Simulation summary

DFT (PBE) predicts that ordered CoGa$_{0.5}$Al$_{0.5}$ (space group P4/mmm) has an energy of formation of -0.4 eV/atom.

revTPSS predicts that $\mathrm{I_{Se}}$ (site 1 of 2) in 4H(b)-tantalum diselenide (1 in 24) has a density of states within about 0.4 eV of the Fermi level of 0.543 states/eV per atom.

DFT (PBE) gives Fe$_{2}$Ni (space group P$\bar{3}$m1) a net moment of 2.0 μB/atom.

PET-MAD-S 1.6 (machine-learned potential) predicts that $\mathrm{Se_{Cu}}^{0}$ in krutaite (copper diselenide) (24-atom cell, Se-rich) has a defect formation energy of 1.3 eV.

rSCAN predicts that a (0 0 1)-oriented surface of α-PbO2-type stannic oxide (space group Pbcn) (10.5 Å film) has an electron affinity of 6.5 eV. Experiment gives SnO2 (P42/mnm) an electron affinity of 4.45 eV.

GW (G0W0@PBEsol) gives TiGeO$_{4}$ (space group P6$_{3}$mc) a computed band gap of 7.1 eV.

DFT (PBE) gives the (001) surface of Cu2NiSn (space group Cmcm) (8.7 Å film) a surface energy of 1.0 J/m2.

HSE06+D3(BJ) gives a (1 1 0)-oriented surface of zinc-blende aluminum arsenide (space group F$\bar{4}$3m) (6.1 Å film) a computed band gap of 0.9 eV. As measured, bulk AlAs (F-43m) has a band gap of 2.16 eV (approximate).

PBE+D3 predicts that a (11$\bar{2}$0)-oriented surface of HgIn (space group R$\bar{3}$m) (7.4 Å film) (remark: doubtful: it includes the strain energy of another functional's geometry) has a surface energy of 0.5 J/m2.

DFT (r2SCAN) predicts that yttrium orthoaluminate (space group R$\bar{3}$c) has a volume of 10 Å³/atom. Experimentally, YAlO3 (P63/mmc) has a volume of 12.34 Å³/atom (diffraction).

DFT (PBE) gives cesium silver indium chloride double perovskite (remark: doubtful) a static permittivity of 11.

DFT-LDA predicts that Sn$_{2}$Cd$_{2}$SSe$_{3}$ (space group Pm) has a density of states within about 0.4 eV of the Fermi level of 0.147 states/eV per atom.

DFT (r2SCAN) predicts that MoSeTe (space group P6$_{3}$mc) has a mean electron mass of 0.56 m_e.

LAK gives $\mathrm{I_{Se}}$ (site 2 of 3) in a sheet of W$_{2}$Mo$_{2}$S$_{5}$Se$_{3}$ (16.7% I) (remark: doubtful) an ionization energy of 4.3 eV.

DFT (PBEsol) predicts that SnZnSeTe (space group R3m) has a volume of 25 Å³/atom.

DFT (r2SCAN) predicts that ordered GaAs$_{0.75}$Sb$_{0.25}$ (space group Pmm2) has a volume of 24 Å³/atom.